Computed values

GGA-PBE run on LiNbO3-type nickel titanate finished: largest spin moment on one atom = 1.429 μB; vs measured: NiTiO3 (ilmenite, R-3): ordered moment 2.25 μB (for Ni)
GGA-PBEsol run on Fe3Co2O5 (R-3m), -0.5% uniaxial strain along [0001] finished: largest spin moment on one atom = 3.486 μB
r²SCAN run on KMgCrF₆ (#74) finished: largest spin moment on one atom = 2.870 μB
r²SCAN run on MgZnFe₄O₈ (#160) finished: largest spin moment on one atom = 4.090 μB
GGA-PBEsol run on trirutile nickel tantalate finished: largest spin moment on one atom = 1.533 μB; vs measured: ordered moment 1.93 μB (for Ni, at 2 K, by neutron diffraction, on a powder)
PBE+U run on Ni₂SbAsO₆ (#63) finished: largest spin moment on one atom = 1.800 μB
r²SCAN run on bismuth ferrite (#161), (0001)-layered antiferromagnetic order finished: largest spin moment on one atom = 3.950 μB; vs measured: BiFeO3 (perovskite, R3c): ordered moment 3.7 μB (for Fe, neutron diffraction)
r²SCAN run on LaVBiO6 (P-31c) finished: largest spin moment on one atom = 0.290 μB
PBE+U run on Tl5VO5 (C2/m) finished: largest spin moment on one atom = 0.000 μB
LDA run on MnNBr (#187) (remark: not the ground state) finished: largest spin moment on one atom = 4.151 μB
PBE+U run on Mn3Pd4O6F6 (I-43m) finished: largest spin moment on one atom = 4.030 μB
GGA-PBE run on EuBaHfTiO₆ (#216), -1% equibiaxial strain in (001) finished: largest spin moment on one atom = 6.569 μB, energy relative to the unstrained cell = 3.276 meV/atom, mean in-plane stress, positive in tension = -3.665 GPa